Calculated properties

* La$_{2}$SI$_{2}$ in R$\bar{3}$m: rev-vdW-DF2 net moment 0.00 μB/atom
* NiBe$_{3}$O in P$\bar{4}$m2: r²SCAN (remark: the magnetic order is undecided) net moment 0.09 μB/atom
* monoclinic lanthanum nickel manganese oxide: r2SCAN+U net moment 0.50 μB/atom; vs experiment: saturation moment per atom = 0.45 μB (cation-ordered double perovskite, powder, 5 K, magnetometry)
* WGa$_{9}$ in P4/mmm: r²SCAN net moment 0.00 μB/atom
* ZnAl$_{2}$SiN$_{4}$ in Pmn2$_{1}$: r²SCAN net moment 0.00 μB/atom
* La$_{2}$MgGeO$_{6}$ in Cc: r²SCAN net moment 0.00 μB/atom
* LuVBi$_{2}$ in R$\bar{3}$m: r2SCAN+rVV10 net moment 0.00 μB/atom
* CdTeS$_{3}$ in P2$_{1}$/c: r²SCAN net moment 0.00 μB/atom